DFT results

With LDA, we obtain for trigonal InGaNAs (No. 156) (remark: doubtful: it includes the strain energy of another functional's geometry) a ΔEf of -0.2 eV atom⁻¹.
With SevenNet-0+D3(BJ) (machine-learned potential), we obtain for rhombohedral ZnCdP2O6 (No. 146) a ΔEf of -1.5 eV atom⁻¹.
Calculations on monoclinic LaNbO4 (No. 13) with SCAN (remark: doubtful: it includes the strain energy of another functional's geometry) yield a ΔEf of -3.4 eV atom⁻¹.
With r²SCAN+D3(BJ), we obtain for PbHgSe2 (R3m) a ΔEf of -0.2 eV atom⁻¹.
With PET-OMat-S (machine-learned potential), we obtain for B2 PdAl a ΔEf of -0.9 eV atom⁻¹. As measured, PdAl (phase not stated) has a formation enthalpy of -180 kJ/mol.
Calculations on β-Nb2N with PET-OMAD-S (machine-learned potential) yield a ΔEf of -1.1 eV atom⁻¹. When it is measured, the formation enthalpy is -255.6 kJ/mol, or -0.8832 eV/atom (298.15 K, combustion bomb calorimetry).
Calculations on InGa2Al2P5 (Pm) with TPSS (remark: doubtful: it includes the strain energy of another functional's geometry) yield a ΔEf of -0.4 eV atom⁻¹.
Calculations on monoclinic Ag4Al3InTe8 (No. 5) with PET-OMat-S (machine-learned potential) yield a ΔEf of -0.3 eV atom⁻¹.
Calculations on trigonal In2AlNP2 (No. 156) with PBEsol+D3(BJ) (remark: doubtful: it includes the strain energy of another functional's geometry) yield a ΔEf of -0.2 eV atom⁻¹.
Calculations on monoclinic YAl3P4 (No. 8) with vdW-DF-C09 yield a ΔEf of -0.6 eV atom⁻¹.
Calculations on cubic MgZr3 (No. 221) with PET-OMat-S (machine-learned potential) yield a ΔEf of 0.0 eV atom⁻¹.
With GGA-PBEsol, we obtain for Na4TlCl4Br (R-3m) a ΔEf of -1.6 eV atom⁻¹.
Calculations on monoclinic Li2Nb2N3F3 (No. 5) with SevenNet-0 (machine-learned potential) yield a ΔEf of -1.8 eV atom⁻¹.
With GGA-PBEsol, we obtain for trigonal In2GaAl3P6 (No. 157) a ΔEf of -0.4 eV atom⁻¹.
Calculations on orthorhombic In3AlP4 (No. 38) with GGA-PBE yield a ΔEf of -0.3 eV atom⁻¹.
Calculations on InGaSe2 (P3m1) with r²SCAN+D3(BJ) (remark: doubtful: it includes the strain energy of another functional's geometry) yield a ΔEf of -0.6 eV atom⁻¹.